Formula	Symmetry	Case	Functional	Remark	Result	expt.
rutile-type molybdenum(IV) oxide	-	on the lattice of PtO2	PBEsol	doubtful	density of electronic states g(E) within roughly 0.2 eV on either side of the Fermi level 0.453 states/eV per atom	-
AuCo₂Mn	Pmm2	-	PBE	-	atomic volume 13.5 A^3/atom	-
Ti₂AuLaO₆	P4/mmm	-	MACE-MPA-0 (machine-learned potential)	without LO-TO splitting	highest-frequency Γ mode without LO–TO splitting 685 cm^-1	-
MoSnLiNaO₆	R3	-	PBEsol	-	ρ_calc 5.070 g/cm³; ⟨dNN⟩ 1.977 Å; lattice parameter a 5.359 Å; c 13.45 Å; mean Sn-site bond distance (CN = 3) 2.040 Å	-
Hg₃Cd₃SSe₅	P3m1	-	Stillinger-Weber (force field)	-	bulk elastic modulus 54 GPa	-
AlB₇N₆P₂	Cm	-	PBE+D3(BJ)	-	atomic volume 10.8 A^3/atom	-
Mo₃WS₄Se₄	P3m1	-	GFN1-xTB (tight binding)	doubtful: it relaxed to a cell whose proportions differ from the given one's by over 8%	directionally averaged hole effective mass (harmonic mean) 1.255 m_e	-
barium aluminum tantalate	Fm3̄m	-	HSEsol	-	theoretical minimum direct band gap 5.043 eV	-
CSi₃	R3m	+1.2% biaxial strain in the (0001) plane	MEAM (force field)	-	atomic volume 15.6 A^3/atom	-
YAsSe₂Te₂	P6̄m2	-	vdW-DF	-	density of electronic states g(E) within roughly 0.2 eV on either side of the Fermi level 0.635 states/eV per atom	-
Ti₂SiGeO₈	Imm2	-1% biaxial strain in the (001) plane	PET-OMat-S (machine-learned potential)	-	strain energy 2.029 meV atom⁻¹; average in-plane stress (tensile positive) -3.425 GPa	-
MoTi₃Si₄	Pm	+3% uniaxial strain along [010]	PBE	-	atomic volume 14.8 A^3/atom	-
LiAg₅F₆	P3̄m1	-	PBE	-	atomic volume 13.9 A^3/atom	-
In3GaSe3S	P3m1	-4.5% biaxial strain in the (0001) plane, other dimensions held	PET-OMat-S+D3(BJ) (machine-learned potential)	-	wavenumber of the lowest-lying optical phonon at the Brillouin zone centre (negative if imaginary) 21.27 cm^-1	-
Fe₂BiSbO₆	Cm	+2% biaxial strain in the (100) plane	PW91	-	net magnetization 1.00 Bohr magnetons per atom	-
TaCuO₃	R3̄c	-	LDA	-	atomic volume 10.6 A^3/atom	-
CuAu-type PtNi	-	-	LAK	-	density of electronic states g(E) within roughly 0.2 eV on either side of the Fermi level 0.824 states/eV per atom; average Fermi velocity 4.593 10⁵ m/s; spin polarisation of the electronic states near the Fermi level -61.78 %; largest atomic spin magnetic moment 1.067 μ_B	Ni0.5Pt0.5 (alloy, Fm-3m): ordered moment 0.28 μB (for Ni, magnetic diffuse neutron scattering)
NiCoFe	I4mm	-	PBEsol	-	ΔHf 0.01 eV/atom	-
SnGeSi₄	P3m1	-	r²SCAN	-	C13 34.27 GPa; C33 175.0 GPa; C44 49.91 GPa; Poisson's ratio (Voigt–Reuss–Hill average) 0.215; Vickers hardness predicted by an empirical model 8.395 GPa; longitudinal sound speed in the polycrystalline material 6.442 km/s	-
BiSbSe₃	-	two-dimensional crystal	r2SCAN+D3(BJ)	doubtful	ionisation energy 5.81 eV	-
willemite-II trisilicon tetranitride	I4̄3d	-	PBE	-	ΔE (vs. P63/m phase) 96.90 meV atom⁻¹	-
Al₃In₂P₅	Imm2	+2% biaxial strain in the (100) plane, other dimensions held	PBEsol	-	wavenumber of the lowest-lying optical phonon at the Brillouin zone centre (negative if imaginary) 63.70 cm^-1	-
Cd₈SSeTe₆	Pmm2	-	PET-OMAD-S (machine-learned potential)	-	atomic volume 32.1 A^3/atom	-
TaLi₂SbO₆	P4/m	-	HSE06@PBE	-	theoretical minimum direct band gap 4.137 eV	-
Ga₃Mn₃VTa₂	Ima2	-	PBE	-	atomic volume 14.5 A^3/atom	-
Ta₂YLaO₈	C2	-	SevenNet-l3i5 (machine-learned potential)	without LO-TO splitting	highest-frequency Γ mode without LO–TO splitting 783 cm^-1	-
NiMgNaF₆	P3̄1c	-	r²SCAN	-	theoretical Eg sampled on the k-grid (possibly larger than the full-zone gap, set to 0 when less than 0.1 eV) 0.95 eV	-
WTa	Cmmm	-	MACE-MPA-0 (machine-learned potential)	-	atomic volume 17.0 A^3/atom	-
Ga₄InN₅	I4̄m2	-	PBEsol	-	electron effective mass m* 0.12 m_e	-
Y₂GeSiO₇	C2/m	-2% uniaxial strain along [100]	PBEsol	doubtful	directionally averaged hole effective mass (harmonic mean) 3.211 m_e	-
Fe₂STe	-	two-dimensional crystal	BLYP	doubtful	vacuum work function 4.06 eV	-
Pb₂OF₂	Cmmm	-	PBEsol	-	ΔHf -1.70 eV/atom	-